Simulation summary

## B2K3O12Ta3 in P-62m
hybrid DFT (HSE06) results
cell volume per atom: 13.1 Å³ per atom
observed: volume 13.02 Å³/atom (diffraction)

## ordered Ba0.5Ca0.5TiO3 in P4/mmm
hybrid DFT (HSE06) results
cell volume per atom: 12.0 Å³ per atom

## Rb2Ir3O8 in C2/m
DFT (r2SCAN) results
cell volume per atom: 16.1 Å³ per atom

## Fe4Nd2Rh13 in R3m
DFT (r2SCAN) results
cell volume per atom: 15.5 Å³ per atom

## BiNbTi2 in P4_2/mmc
DFT (PBEsol) results
cell volume per atom: 18.3 Å³ per atom

## Mg2IrGe in P63/mmc
DFT (r2SCAN) results
cell volume per atom: 17.3 Å³ per atom

## BaLu7O32W8 in P1
r²SCAN+U results
cell volume per atom: 12.2 Å³ per atom

## ordered Ba2Ge0.5Si0.5S4 in Pmc2_1
DFT (r2SCAN) results
cell volume per atom: 27.0 Å³ per atom

## Sr6Bi3O2 in I4/mmm
r²SCAN+rVV10 results
cell volume per atom: 30.7 Å³ per atom

## SiTi2 in P-62m
DFT (r2SCAN) results
cell volume per atom: 15.7 Å³ per atom

## LiO8Se2Y in I-4
DFT (r2SCAN) results
cell volume per atom: 11.6 Å³ per atom

## Ruddlesden–Popper Sr3Ti2O7 in I4/mmm
DFT (r2SCAN) results
cell volume per atom: 12.9 Å³ per atom
observed: volume 12.92 Å³/atom (diffraction)

## Ga3Sc4Si in Pmm2
DFT (r2SCAN) results
cell volume per atom: 19.4 Å³ per atom

## Sc3MgO in Pm-3m
DFT (r2SCAN) results
cell volume per atom: 18.0 Å³ per atom

## Bi7Cl40K16Tl in Cm
HSEsol results
cell volume per atom: 26.9 Å³ per atom

## ordered Zr0.5Ti0.5Zn in P4/mmm
DFT (r2SCAN) results
cell volume per atom: 16.7 Å³ per atom

## PtAu3Ga8 in Pm-3m
DFT (r2SCAN) results
cell volume per atom: 18.6 Å³ per atom

## Nb3S8W in R3m
r²SCAN+rVV10 results
cell volume per atom: 19.2 Å³ per atom

## Pb4Pt in Ccce
DFT (r2SCAN) results
cell volume per atom: 27.8 Å³ per atom
observed: Pb4Pt (P4/nbm): volume 26.55 Å³/atom (diffraction)

## Li13Sn5 in P-3m1
r²SCAN+rVV10 results
cell volume per atom: 17.8 Å³ per atom
observed: volume 18.20 Å³/atom (diffraction)

## C2FeLu in Amm2
DFT (r2SCAN) results
cell volume per atom: 11.6 Å³ per atom

## Ga3AlO6 in R-3
r²SCAN+rVV10 results
cell volume per atom: 9.6 Å³ per atom

## monoclinic silver orthovanadate
DFT (r2SCAN) results
cell volume per atom: 14.4 Å³ per atom
observed: volume 14.55 Å³/atom (153 K, diffraction)

## Nb6PdPt in Pm-3
DFT (r2SCAN) results
cell volume per atom: 17.3 Å³ per atom

## Ba8Zn7Pd(CO3)8F16 in P-6
DFT (r2SCAN) results
cell volume per atom: 12.6 Å³ per atom

## HgCdSeS in R3m
r²SCANh results
cell volume per atom: 27.2 Å³ per atom

## Dy2MgSi2 in P4/mbm
DFT (r2SCAN) results
cell volume per atom: 21.6 Å³ per atom
observed: volume 21.36 Å³/atom (diffraction)

## PbTi2O6 in C2/m
DFT (r2SCAN) results
cell volume per atom: 12.1 Å³ per atom

## RbK3Li12Si4O16 in I4/m
DFT (r2SCAN) results
cell volume per atom: 10.9 Å³ per atom

## CaMg2Ni9 in R-3m
DFT (r2SCAN) results
cell volume per atom: 13.1 Å³ per atom

## As2Te in P-3m1
r²SCAN+D4 results
cell volume per atom: 25.1 Å³ per atom

## Y7Mg3Ge8 in P21
DFT (r2SCAN) results
cell volume per atom: 22.2 Å³ per atom